At the DFT (LDA) level, ordered Ba0.5Ca0.5Pd2P2 (I4/mmm) shows a computed energy band gap of 0.00 eV.
According to hybrid DFT (HSE06), PbTiO3 (R3m) has a computed energy band gap of 3.59 eV.
According to HSE06@PBE, BaSeO4 (F-43m) (under an applied pressure of 7.5 GPa) has a computed energy band gap of 5.41 eV.
According to HSE06@PBE, 3C-SiC (F-43m) (+2.4% uniaxial strain along [001], other dimensions held) has a computed energy band gap of 2.13 eV. As measured, unstrained SiC (3C, F-43m) has a band gap of 2.36 eV (298 K).
According to r2SCAN+rVV10, brannerite-type CdV2O6 (ε_biax = +1% in the (010) plane) has a computed energy band gap of 2.51 eV.
At the GW (G₀W₀@PBE) level, cubic CdS (F-43m) shows a computed energy band gap of 1.93 eV. In the lab, it shows a band gap of 2.4 eV (zincblende, 300 K, direct).
According to DFT (PBEsol), Co4Pt2TiNiAl8 (Imm2) has a computed energy band gap of 0.00 eV.
According to revPBE, a sheet of WS2 has a computed energy band gap of 1.76 eV.
According to r2SCAN0+D4, Bi2Al4O9 (Pbam) (uniaxial strain ∥ [010]: +2%) has a computed energy band gap of 5.07 eV.
At the HSEsol level, scheelite-type SrMoO4 (shear strain of +4.5% between the [001] and [110] directions) shows a computed energy band gap of 5.14 eV.
At the DFT (PBEsol) level, KLaZr2O6 (I-42m) (+2.4% biaxial strain in (001), no Poisson relaxation) shows a computed energy band gap of 3.45 eV.
According to HSE06@PBE, Ge2SSe (Pmn21) has a computed energy band gap of 1.24 eV. Experiment gives Ge2SSe (alloy, Pnma) a band gap of 1.38 eV (polarised absorption and photoreflectance).
According to DFT (PBE), Pt2Mo-type MoNi2 has a computed energy band gap of 0.00 eV.
According to DFT (LDA), orthorhombic AgF2 (ε_biax = +3% in the (001) plane) has a computed energy band gap of 0.00 eV. In experiments on unstrained AgF2 (alpha-AgF2, Pbca), the band gap is 2.2 eV (ceramic, spectroscopic ellipsometry).
According to revPBE, CaAl2HfO6 (P4/mmm) has a computed energy band gap of 2.20 eV.
According to HSE06@PBE, GeF2 (P2_12_12_1) has a computed energy band gap of 5.17 eV.
According to DFT (r2SCAN), MgO (F-43m) has a computed energy band gap of 4.35 eV. Experimentally, MgO (Fm-3m) has a band gap of 7.7 eV (approximate).
According to DFT (LDA), antiperovskite Ca3PbO (under an applied pressure of 1 GPa) has a computed energy band gap of 0.00 eV.
According to PW91, Mn3Cu3Sn2 (P-6m2) has a computed energy band gap of 0.00 eV.
At the optB86b-vdW level, Ti4AlN3 (P6_3/mmc) (ε_biax = +1% in the (0001) plane) shows a computed energy band gap of 0.00 eV. In experiments on unstrained Ti4AlN3 (P63/mmc), the band gap is 0 eV (a metal, no gap).
At the optB88-vdW level, PbHgSe2 (P-6m2) (at 1 GPa) shows a computed energy band gap of 0.00 eV.
According to DFT (PBEsol), GaNbCGe (R3m) has a computed energy band gap of 0.00 eV.
At the DFT (PBEsol) level, Ca2NF (P-3m1) shows a computed energy band gap of 1.66 eV.
According to DFT (r2SCAN), TaO2Cl (P4/mmm) has a computed energy band gap of 1.31 eV.
At the DFT (LDA) level, a sheet of GeSc2Se2Te2 shows a computed energy band gap of 0.00 eV.
At the PBE+D3(BJ) level, LiF2H (R-3m) (ε_biax = -1% in the (0001) plane) shows a computed energy band gap of 8.28 eV.
At the DFT (PBEsol) level, SrRu2As2 (I4/mmm) (uniaxial [100] strain of -3%, laterally clamped) shows a computed energy band gap of 0.00 eV. Experimentally, unstrained SrRu2As2 (I4/mmm) has a band gap of 0 eV (a metal, no gap).
At the hybrid DFT (HSE06) level, a nanosheet of ordered As2Se1.5S1.5 (uniaxial Δa/a_0 = -1%, with a the shortest lattice vector) shows a computed energy band gap of 2.83 eV.
At the hybrid DFT (HSE06) level, AlB2N2As (Cm) (on the lattice of AlB2N2P) shows a computed energy band gap of 2.11 eV.
According to GW (G₀W₀@PBE), ordered Al0.5Ga1.5O3 (R3) (ε_biax = +3% in the (0001) plane) has a computed energy band gap of 4.13 eV. In the lab, Al0.5Ga1.5O3 (alloy, monoclinic beta, C2/m) shows a band gap of 5.15 eV (film, XPS energy loss onset).
According to DFT (LDA), HfNb2CN2 (P3m1) (+3% biaxial strain in (0001), no Poisson relaxation) has a computed energy band gap of 0.00 eV.
At the GW (G₀W₀@PBEsol) level, orthorhombic InS (Pnnm) shows a computed energy band gap of 1.48 eV. When it is measured, the band gap is 1.9 eV (orthorhombic).